First-principles data

At the PBE level, HgPbCs2Br6 (space group P4/mmm, no. 123) (3 GPa) shows a V/N of 35.7 Å³ per atom. According to PBEsol, Fe2MoB4 (space group Immm, no. 71) ([010] axis strained uniaxially by -1.5%) has a V/N of 8.1 Å³ per atom. In experiments on unstrained Fe2MoB4 (Immm), the volume is 8.47 Å³/atom (diffraction). According to PBE, V2MoNbO8 (space group Pmmm, no. 47) (under biaxial strain of +0.8% in the (001) plane) has a V/N of 11.1 Å³ per atom. At the PET-MAD-S 1.6 (machine-learned potential) level, Cs2SiCl2F4 (space group I4/mmm, no. 139) (under biaxial strain of -1% in the (110) plane) shows a V/N of 22.5 Å³ per atom.